DFT results

compound	space group	system	method	remark	result	experimental value
KSbN₂O₈	R3̄, #148	(0001)-plane biaxial strain: +3%	PET-OMat-S (machine-learned potential)	-	strain-induced change in total energy 7.748 meV per atom; average in-plane stress (tensile positive) 3.194 GPa	-
Zr2GeSiO8	I-4	-3.6% uniaxial strain along [001]	rigid-ion Morse (force field)	-	volume per atom 10 Å3/atom	-
ordered Ga₂Se₁.₅Te₁.₅	-	2D form	PBE	-	calculated E_g (direct) 0.647 eV	-
Ga₆P₂AsSb₃	Pmm2, #25	-	r²SCAN	without LO-TO splitting	highest phonon wavenumber at q = 0 (without LO–TO splitting) 338 cm⁻¹	-
Bi₃SbSe₃Te₃	Pm, #6	-	HSE03	-	calculated E_gap 0.6 eV	-
GeSi₂N₄	Cc, #9	(001)-plane biaxial strain: -3%	GFN1-xTB (tight binding)	-	strain-induced change in total energy 22.22 meV per atom; average in-plane stress (tensile positive) -11.22 GPa	-
CdMn₂ZnS₄	Pm, #6	-	PBE	not the ground state	net magnetic moment μ 1.2 μB/atom	-
BaSrTi₂O₆	Cm, #8	+1% strain along the [100] axis, no transverse cell relaxation	PBEsol	-	⟨d_NN⟩ 2.055 Å; minimum first-shell distance around Sr 2.670 Å; d_max from Sr to its first coordination shell 2.969 Å	-
rock-salt RbBr	-	(001) biaxial strain, ε_∥ = +2%, ε_⊥ = 0	r²SCAN	-	harmonic average of the effective mass of holes over crystal directions 1.502 m₀	-
NaScBi₂As₂	Pmm2, #25	-	PET-OMat-S (machine-learned potential)	-	volume per atom 26 Å3/atom	-
ordered Zr₀.₂₅Ti₀.₇₅O₂	Cmmm, #65	shear strain of +1.5% between the [100] and [010] directions	GFN1-xTB (tight binding)	-	frequency of the lowest Γ-point optical mode (negative values denote imaginary frequencies) -181.5 cm⁻¹	-
Tl₆NbAsSe₈	P4̄3m, #215	(001) biaxial strain, ε_∥ = -3%, ε_⊥ = 0	HSE06@PBE	-	calculated E_gap 1.1 eV	-
ordered Sb₀.₅P₁.₅Al	P3m1, #156	-	LDA	-	density 3.263 g/cm3; ⟨d_NN⟩ 2.388 Å; a-axis lattice constant 3.847 Å; lattice constant c 10.67 Å; mean bond length between the Sb site and its 4 nearest neighbours 2.726 Å	-
SbPbAsO6	P312	-	mBJ	-	harmonic average of the effective mass of holes over crystal directions 0.727 m₀	-
GePN₃	Amm2, #38	-	LDA	-	harmonic average of the effective mass of holes over crystal directions 0.802 m₀	-
NbMo₂S₃Se₃	P3m1, #156	-	GFN1-xTB (tight binding)	doubtful: it relaxed to a cell whose proportions differ from the given one's by over 8%	volume per atom 18 Å3/atom	-
Fe₉Co₅Ni₂	P4/mmm, #123	-3.6% strain along the [100] axis, no transverse cell relaxation	PBEsol	-	density of states within about 0.4 eV of the Fermi energy 0.963 states/eV per atom; spin polarisation of the electronic states near the Fermi level -56.66 %; largest atomic spin magnetic moment 2.613 μB; uniaxial stress σ (positive in tension) -9.882 GPa	-
Sb2GaP3	P3m1	-	PBE	without LO-TO splitting	highest phonon wavenumber at q = 0 (without LO–TO splitting) 388 cm⁻¹	-
hexagonal diamond Si	-	-	optB88-vdW	-	frequency of the lowest Γ-point optical mode (negative values denote imaginary frequencies) 105.0 cm⁻¹	-
HfWSe₂Te₂	-	2D form	PBEsol	-	formation energy -0.5 eV per atom	-
ScAlO3	R-3	-	WC	-	volume per atom 10 Å3/atom	ScAlO3 (Pnma): volume = 9.30 Å³/atom (293 K, diffraction)
MgMnSeTe	Pmm2, #25	-	PBEsol	not the ground state	incompressibility 46 GPa	-
YAlO3	R-3c	-	PBEsol	-	formation energy -3.4 eV per atom	YAlO3 (perovskite, Pnma): formation enthalpy = -1813.4 kJ/mol (298 K)
Mg5Au	R32	-	r²SCAN	-	formation energy -0.2 eV per atom	-